Simulation summary

Al2CuCoAg2Ti2 [P-4m2] | PBEsol (remark: doubtful) | largest atomic spin magnetic moment: 0.387 Bohr magnetons
CrMoV2N4 [P-6m2] | vdW-DF3-opt1 | calculated band gap: 0.00 eV
Cr4Zn2CN [P-3m1] | LDA | DOS near EF (about ±0.2 eV): 0.808 states/eV per atom
AlInCl6 [C2], +0.5% uniaxial strain along [100] | HSE06+D3 | mean atomic volume: 25.4 A^3/atom
V2CSb [P63/mmc], +4.5% biaxial strain in the (0001) plane | r2SCAN | unit-cell parameter a: 3.320 angstrom | c-axis length: 11.94 angstrom | density ρ: 6.865 g/cc | mean nearest-neighbour (NN) spacing: 2.297 angstrom | minimum first-shell distance around V: 2.121 angstrom | longest center-to-vertex distance in the V coordination polyhedron: 2.121 angstrom
L10 CuAu [P4/mmm] | TPSS | mean atomic volume: 14.5 A^3/atom [lab value: volume 14.39 Å³/atom (diffraction)]
orthorhombic bismuth sulphide | r²SCAN+D3(BJ) | formation energy per atom: -0.50 eV per atom [lab value: formation enthalpy -143 kJ/mol (298 K)]
Rb3KZn2Pb2 [Pm], -0.75% biaxial strain in the (001) plane | GLLB-SC | me*: 0.41 m0
Pd2Rb3CsH8 [P-4] | SCAN | calculated band gap: 3.32 eV
FeB (iron monoboride) [P-6m2], +0.75% uniaxial strain along [1-100] | LDA | mean atomic volume: 7.8 A^3/atom [lab value: unstrained FeB (Pnma): volume 8.23 Å³/atom (300 K, diffraction)]
Cu3Au-type Pt3Zr | r2SCAN | DOS near EF (about ±0.2 eV): 0.156 states/eV per atom | ⟨vF⟩: 3.890 10⁵ m/s | polycrystalline shear modulus in the Voigt-Reuss-Hill approximation: 113.0 GPa | Young's modulus (Voigt–Reuss–Hill average): 293.5 GPa | stiffness matrix element C11: 366.9 GPa | stiffness matrix element C12: 180.9 GPa
CuY3Mg3Si2 [P-62m] | PBEsol | mean atomic volume: 20.6 A^3/atom
Hf3SSe5 [P31m] | r²SCAN+D3(BJ) | me*: 0.51 m0
MnAl (manganese aluminum) [Pm-3m], +0.5% biaxial strain in the (110) plane | PBEsol | mean atomic volume: 12.5 A^3/atom
AgCuPt2Mn4 [C222] | r2SCAN | DOS near EF (about ±0.2 eV): 0.368 states/eV per atom | largest atomic spin magnetic moment: 3.764 Bohr magnetons
Ni3AgCu4 [P2/m] | r2SCAN | net magnetic moment μ: 0.09 μ_B/atom